Simulation summary

When SrCo2P4 (Fddd) is calculated with PBE, the largest spin moment on one atom is 0.000 μB.
We ran PBEsol on CuV₂O₆ (P1̄) (-1.5% (010) biaxial strain) and found that its largest spin moment on one atom is 0.554 μB and its energy relative to the unstrained cell is 4.692 meV/atom. Experimentally, unstrained CuV2O6 (triclinic, P-1) has an ordered moment of 0.7 μB (for Cu, 0 K, powder neutron diffraction with NMR extrapolation).
We ran PBE+U on Ag₂ZnMnF₇ (Imma) and found that its largest spin moment on one atom is 3.850 μB.
When WVMo2Te8 (P3m1) is calculated with rev-vdW-DF2, the largest spin moment on one atom is 0.843 μB.
We ran PBEsol on CrNiSb (P-62m) (+1% biaxial strain in the (0001) plane, other dimensions held) and found that its largest spin moment on one atom is 3.121 μB, its energy relative to the unstrained cell is 2.248 meV/atom and its mean in-plane stress, positive in tension is 2.502 GPa.
We ran r2SCAN on MgCrNiO₄ (Pmmn) and found that its largest spin moment on one atom is 2.720 μB.
When LiV₂Bi₃O₈ (Cm) is calculated with r2SCAN, the largest spin moment on one atom is 2.550 μB.
We ran PBE on Ti4NiBi2 (I4/mcm) and found that its largest spin moment on one atom is 0.000 μB.
We ran HSE06 on high-temperature Na₂Ti₃Cl₈ and found that its largest spin moment on one atom is 1.708 μB.
We ran AM05 on BaSrLaRuO6 (R3) (-4.5% biaxial strain in the (0001) plane) and found that its largest spin moment on one atom is 1.855 μB.
We ran PBE on MnGe₄Se₂Te₃ (I4mm) (uniaxial [001] strain of -1%) and found that its largest spin moment on one atom is 4.230 μB and its uniaxial stress, positive in tension is -0.793 GPa.
We ran PBEsol on Sr₂TiMnO₆ (P4/mmm) ((001) biaxial strain, ε∥ = +1.6%, ε⊥ = 0) (remark: not the ground state) and found that its largest spin moment on one atom is 2.608 μB, its energy relative to the unstrained cell is 7.226 meV/atom and its mean in-plane stress, positive in tension is 6.396 GPa.
When Fe₂CoNi₂ (I4mm) is calculated with PBEsol, the largest spin moment on one atom is 2.375 μB.
When Nb2WVO8 (C2/m) is calculated with HSE06 (remark: not the ground state), the largest spin moment on one atom is 1.587 μB.
When CrVO₄-III (uniaxial [001] strain of -1.5%) is calculated with PBE+U, the largest spin moment on one atom is 2.817 μB. Experimentally, unstrained CrVO4 (Cmcm) has an ordered moment of 2.1 μB (for Cr, 4.2 K).
When MnBi₂P₂I₂ (R3̄m) is calculated with rev-vdW-DF2, the largest spin moment on one atom is 4.064 μB.
We ran PBE on Mn3Co20C6 (Fm-3m) and found that its largest spin moment on one atom is 3.210 μB.
We ran r2SCAN on CeZn₅ (P6/mmm) and found that its largest spin moment on one atom is 0.898 μB.
When Rb₂LiGdCl₆ (Fm3̄m) is calculated with PBE+U, the largest spin moment on one atom is 6.850 μB.
We ran r2SCAN+rVV10 on MnPS₃ (C2/m) and found that its largest spin moment on one atom is 4.353 μB. In experiments on MnPS3 (C2/m), the ordered moment is 4.43 μB (for Mn, by neutron diffraction).
We ran PBE+U on VO (I4/mmm) (at 2 GPa) and found that its largest spin moment on one atom is 2.503 μB.
When Gd₂Pd₇P₄ (Pmn2₁) is calculated with PBE+U, the largest spin moment on one atom is 6.900 μB.
When Ruddlesden–Popper Sr₂FeO₃F is calculated with PBE, the largest spin moment on one atom is 3.498 μB.
We ran PBE+U on Li₄MnNi₃O₈ (R3̄m) and found that its largest spin moment on one atom is 3.100 μB.